Computed values

α-cristobalite SiO₂ | PBE+D3(BJ) | atomic volume: 13.9 Å3/atom; vs measured: volume 14.27 Å³/atom (296 K, diffraction)
HfV₂MoN₄ in P2/m, #10 | SevenNet-l3i5 (machine-learned potential) | atomic volume: 10.0 Å3/atom
Ag₃Hg in Pm3̄m, #221 | vdW-DF-cx | atomic volume: 17.6 Å3/atom
HfO₂ in C2/m, #12 | MACE-MPA-0 (machine-learned potential) | atomic volume: 14.8 Å3/atom; vs measured: HfO2 (P21/c): volume 11.53 Å³/atom (diffraction)
Ba₂C in R3̄m, #166 | PBE+D3(BJ) | atomic volume: 34.5 Å3/atom
Pa₃Sb₄ in I4̄3d, #220, uniaxial [110] strain of +1% | MACE-MPA-0 (machine-learned potential) | atomic volume: 27.1 Å3/atom
Ru2Co3Au3 in P4mm, -1% uniaxial strain along [100] | DFT-PBEsol | atomic volume: 13.8 Å3/atom
Na5H7Se4O18 in P-1, +2.4% biaxial strain in the (010) plane | DFT-PBEsol | atomic volume: 12.3 Å3/atom; vs measured: unstrained Na5H7Se4O18 (P-1): volume 11.94 Å³/atom (diffraction)
CoNiGeSi in Pmc2₁, #26 | DFT-PBE | atomic volume: 12.8 Å3/atom
CsCl-type LiHg in Pm3̄m, #221 | PBE+D3 | atomic volume: 17.7 Å3/atom; vs measured: volume 17.76 Å³/atom (diffraction)
Y₃ScCu₄ in Im3̄m, #229, under biaxial strain of -1.5% in the (001) plane | PET-MAD-S 1.6 (machine-learned potential) | atomic volume: 19.5 Å3/atom
BaPbSn₂O₆ in P4/mmm, #123, under biaxial strain of +0.8% in the (001) plane | SevenNet-0 (machine-learned potential) | atomic volume: 14.5 Å3/atom
La₂ReO₅ in P4/n, #85 | DFT-PBEsol | atomic volume: 14.3 Å3/atom
In₂GaAlO₆ in Cm, #8, under biaxial strain of +2% in the (001) plane | SevenNet-l3i5+D3(BJ) (machine-learned potential) | atomic volume: 12.1 Å3/atom
AgIn₃O₂ in R3̄m, #166 | DFT (LDA) | atomic volume: 20.0 Å3/atom
MgGeSe₂ in P3m1, #156 | PET-MAD-S 1.6 (machine-learned potential) | atomic volume: 26.4 Å3/atom
diamond cubic Sn | PET-OMAD-S (machine-learned potential) | atomic volume: 34.8 Å3/atom; vs measured: volume 34.19 Å³/atom (diffraction)
ScGaZnO₄ in R3m, #160 | DFT (LDA) | atomic volume: 11.0 Å3/atom
Al2AsP in P-4m2 | DFT-PBEsol | atomic volume: 22.0 Å3/atom
hexagonal Na3Bi in P63/mmc | DFT-PBEsol | atomic volume: 30.5 Å3/atom
ordered Sn₀.₅Si₀.₅O₂ in P2, #3, under biaxial strain of +1.6% in the (100) plane | DFT-PBEsol | atomic volume: 14.3 Å3/atom
NbMoReWS₈ in Pmm2, #25 | r²SCAN+D3(BJ) | atomic volume: 17.9 Å3/atom
cubic CsMnF₃ in Pm3̄m, #221 | DFT-PBE | atomic volume: 16.4 Å3/atom
In₂GaAlAs₃P in Cm, #8 | DFT-PBEsol | atomic volume: 24.6 Å3/atom
ScAlO3 in R3m, -1% uniaxial strain along [11-20] | DFT-PBEsol | atomic volume: 10.3 Å3/atom; vs measured: unstrained ScAlO3 (Pnma): volume 9.30 Å³/atom (diffraction)
WGeO₄ in Pnna, #52, under biaxial strain of -1% in the (010) plane | DFT-PBE | atomic volume: 13.5 Å3/atom
CaMgAsBr in Pmm2, #25, under 2 GPa pressure | DFT-PBE | atomic volume: 24.5 Å3/atom
Fe₂RhCo in Cmmm, #65, under biaxial strain of +0.5% in the (100) plane | MACE-MPA-0 (machine-learned potential) | atomic volume: 12.7 Å3/atom
YSc₃InN₅ in Cm, #8, under biaxial strain of +2% in the (010) plane | PET-OMAD-S+D3(BJ) (machine-learned potential) | atomic volume: 12.1 Å3/atom
ZrMoSe₂Te₂ in Cm, #8, uniaxial [001] strain of +1% | PBE+D3(BJ) | atomic volume: 24.0 Å3/atom
InGaNSb in P3m1, #156 | DFT-PBE | atomic volume: 22.7 Å3/atom
LiOH in P4/nmm, #129, under biaxial strain of -1% in the (001) plane | PET-OMat-S+D3(BJ) (machine-learned potential) | atomic volume: 8.3 Å3/atom; vs measured: unstrained LiOH (P4/nmm): volume 9.08 Å³/atom (diffraction)